DFT results

Task: estimate the rev-vdW-DF2 result for SiGeC2 (Ama2).
Answer: atomic volume 14.2 Å^3/atom

Q: What does HSE06 give for YHfInAl (P4mm)?
A: The density of states N(E) averaged over approximately EF ± 0.2 eV is 0.636 states/eV per atom.

Task: estimate the GW (G0W0@HSE06) result for RbGaO2 (I-42d).
Answer: calculated direct band gap 5.992 eV

Q: What does rev-vdW-DF2 give for SrCdIn (Imm2)?
A: The density of states N(E) averaged over approximately EF ± 0.4 eV is 0.458 states/eV per atom.

Q: What does PBEsol+DMFT give for KNbO3 (R-3)?
A: The maximum dynamically screened moment of a d shell in the paramagnetic state is 0.062 μ_B and the maximum equal-time d-shell moment is 1.359 μ_B.

Q: What does RS-DDH give for orthorhombic lanthanum tantalate?
A: The calculated direct band gap is 5.460 eV.

Q: What does PBEsol give for Ca2LaNbO6 (I4/m)?
A: The frequency of the lowest Γ-point optical mode (negative values denote imaginary frequencies) is -200.3 1/cm, the orientationally averaged electronic relative permittivity εr,∞ is 4.834, the polarization-averaged long-wavelength refractive index is 2.199 and the double refraction (ne − no) is 0.036.

Q: What does SevenNet-0 (machine-learned potential) give for Ba2Mg3Al (R-3m)?
A: The atomic volume is 31.1 Å^3/atom.
In experiments on Ba2Mg3Al (P63/mmc), the volume is 29.41 Å³/atom (293 K, diffraction).

Task: estimate the PBEsol result for PtLiZn (I4mm) (on the lattice of PtAuZn).
Answer: room-temperature resistivity 10.5 μΩ cm

Task: estimate the rSCAN result for HfW (P4/nmm).
Answer: calculated energy band gap 0.00 eV

Q: What does vdW-DF give for Zr2RuCo3 (R-3m)?
A: The calculated energy band gap is 0.00 eV.

Task: estimate the PBEsol result for In2PBi (I-42d).
Answer: bulk modulus B 48 GPa

Q: What does HSE06+D3(BJ) give for aluminum monoselenide (R-3m) (on the lattice of AlTe)?
A: The calculated energy band gap is 1.41 eV.

Task: estimate the PBEsol result for AuGeAs2 (C2/m) (+3% biaxial strain in the (100) plane, other dimensions held) (remark: without LO-TO splitting).
Answer: ω_max(Γ) 223 1/cm

Q: What does LDA give for sulphur (C222_1)?
A: The calculated direct band gap is 1.919 eV.

Q: What does HSE06 give for CaAgSb (F-43m)?
A: The calculated energy band gap is 0.63 eV.

Task: estimate the GW (G0W0@r²SCAN) result for BaMg2Se3 (Immm).
Answer: calculated energy band gap 2.96 eV

Q: What does PBE0 give for CdZn4Se4Te (Imm2)?
A: The calculated direct band gap is 2.293 eV.

Q: What does GFN1-xTB (tight binding) give for GaAlP2 (P3m1) (+3.6% shear strain between [1-100] and [0001])?
A: The strain energy Es is 2.755 meV/atom and the shear stress τ is 1.136 GPa.

Q: What does SevenNet-l3i5 (machine-learned potential) give for Bi2CrAlO6 (R3)?
A: The G_Hill is 64.09 GPa, the Hill Young's modulus EH is 163.0 GPa, the elastic modulus C11 is 239.6 GPa, the elastic modulus C12 is 108.0 GPa, the elastic modulus C13 is 56.53 GPa and the elastic modulus C33 is 177.3 GPa.

Task: estimate the PBEsol result for Au6Sb3Te2Se (Cm).
Answer: density of states N(E) averaged over approximately EF ± 0.4 eV 0.419 states/eV per atom, ω_max(Γ) of the simulation cell 151.4 1/cm and E_mix (ref. Au2SbTe and Au2SbSe, both R3m) 4.047 meV/atom

Task: estimate the TASK result for MgZnCd2Te4 (Cm) (+1.5% biaxial strain in the (010) plane).
Answer: calculated direct band gap 2.250 eV

Q: What does r²SCAN give for Cu2As (Fm-3m) (on the lattice of Rh2As)?
A: The density of states N(E) averaged over approximately EF ± 0.2 eV is 0.395 states/eV per atom and the mean Fermi velocity ⟨vF⟩ is 7.952 10⁵ m/s.

Q: What does r²SCAN give for Hf3Zr5S4 (Cm)?
A: The atomic volume is 19.9 Å^3/atom.

Task: estimate the HSE06 result for Pt3Zn (I4/mmm).
Answer: heat of formation -0.36 eV/atom

Task: estimate the r²SCAN result for V3Ag (Cmmm) (remark: without LO-TO splitting).
Answer: ω_max(Γ) 265 1/cm

Task: estimate the WC result for YNi2Zn (R-3m).
Answer: density of states N(E) averaged over approximately EF ± 0.2 eV 0.589 states/eV per atom and mean Fermi velocity ⟨vF⟩ 3.936 10⁵ m/s

Task: estimate the rVV10 result for 1T-titanium diselenide (P-3m1) (-1.2% uniaxial strain along [1-100]).
Answer: density of states N(E) averaged over approximately EF ± 0.2 eV 0.334 states/eV per atom, mean Fermi velocity ⟨vF⟩ 3.438 10⁵ m/s, strain energy Es 1.065 meV/atom and uniaxial stress σ (positive in tension) -1.187 GPa

Task: estimate the r²SCAN+rVV10 result for ZrMoSe2Te2 (P2/m).
Answer: ρ_calc 6.459 g/cc, average nearest-neighbor distance 2.681 angstrom, lattice parameter a 6.395 angstrom, lattice parameter b 3.677 angstrom, lattice constant c 6.574 angstrom and conventional unit cell angle β 93.30 deg

Q: What does PBEsol give for K2Na2OSe (P4mm) (-0.8% biaxial strain in the (100) plane)?
A: The calculated direct band gap is 1.829 eV.

Q: What does PBEsol give for SrSnF6 (P312) (+5.4% shear strain between [11-20] and [1-100])?
A: The static relative permittivity is 6.0.

Q: What does r²SCAN give for NaBaTeF (P4/nmm)?
A: The heat of formation is -2.52 eV/atom.